Compound & Space group & Case & Method & Remark & Result & expt. \\
\hline
platinum ditelluride & - & nanosheet, +0.75% uniaxial strain along a shortest lattice vector & DFT (PBE) & - & mean distance to the closest neighbouring atom 2.715 Å; z$_{max}$ − z$_{min}$ of the atomic positions 2.785 Å; minimum first-shell coordination distance d$_{min}$ of Te 2.715 Å; longest center-to-vertex distance in the Te coordination polyhedron 2.721 Å; in-plane transverse strain -0.209 % & - \\
Pb$_{2}$SnTiS$_{6}$ & Pm, #6 & - & DFT-LDA & - & volume per atom 24.0 Å³ per atom & - \\
ordered Ga$_{0.25}$Al$_{0.75}$N & Pm, #6 & - & HSE06@PBE & - & calculated VBM–CBM gap 4.71 eV & Ga0.25Al0.75N (alloy, P63mc): band gap 5.2 eV (film, doped, 295 K, photoluminescence) \\
hafnium dioxide & C2/m, #12 & +1.6% biaxial strain in the (100) plane & GLLB-SC & - & directional harmonic mean hole mass ⟨1/m$_{h}$*⟩⁻¹ 5.465 m_e & - \\
FeZn4O5 & P1 & - & PBE+U & - & formation energy from the elements -1.70 eV per atom & - \\
wurtzite AlSb & P63mc & - & DFT (r2SCAN) & - & wavenumber of the lowest-lying optical phonon at the Brillouin zone centre (negative if imaginary) 51.10 cm⁻¹ & - \\
Pd3Cu & Cmmm & -1.6% biaxial strain in the (001) plane & DFT (PBEsol) & - & density of states within about 0.2 eV of the Fermi energy 1.092 states/eV per atom; Fermi velocity averaged over the Fermi surface 3.327 10⁵ m/s; ⟨σ$_{∥}$⟩ (tension positive) -4.859 GPa & - \\
Y$_{2}$ScAlO$_{6}$ & P$\bar{6}$m2, #187 & +0.5% biaxial strain in the (0001) plane & DFT (PBEsol) & - & relative change in the (0001) interplanar spacing -0.504 % & - \\
MgMnO2 & I41/amd & - & DFT (r2SCAN) & - & magnetic moment per atom 0.00 μB per atom & - \\
arsenic(III) selenide & C2/m, #12 & - & HSE06@PBE & - & calculated VBM–CBM gap 0.95 eV & As2Se3 (amorphous): optical gap 1.76 eV (Tauc plot) \\
titanium orthosilicate & Pmma, #51 & on the lattice of SnSiO4 & DFT (r2SCAN) & doubtful & directional harmonic mean hole mass ⟨1/m$_{h}$*⟩⁻¹ 1.402 m_e & - \\
Cu2CoSiS4 & I-42m & +0.8% biaxial strain parallel to (001) & DFT (PBEsol) & - & volume per atom 16.9 Å³ per atom & unstrained Cu2CoSiS4 (I-42m): volume 17.87 Å³/atom (diffraction) \\
ordered Sn$_{2.5}$Ge$_{0.5}$C$_{2}$ & R3m, #160 & at 5 GPa & SevenNet-0 (machine-learned potential) & - & volume per atom 17.6 Å³ per atom & - \\
LuCuNBr & P3m1, #156 & - & PET-OMat-S (machine-learned potential) & - & volume per atom 18.6 Å³ per atom & - \\
ordered Hf$_{0.5}$Ti$_{0.5}$O$_{2}$ & Pc, #7 & -1.6% biaxial strain in the (001) plane & PET-OMat-S (machine-learned potential) & - & volume per atom 10.8 Å³ per atom & - \\
B2 AuLu & Pm$\bar{3}$m, #221 & - & DFT (PBE) & - & volume per atom 22.1 Å³ per atom & volume 21.35 Å³/atom (diffraction) \\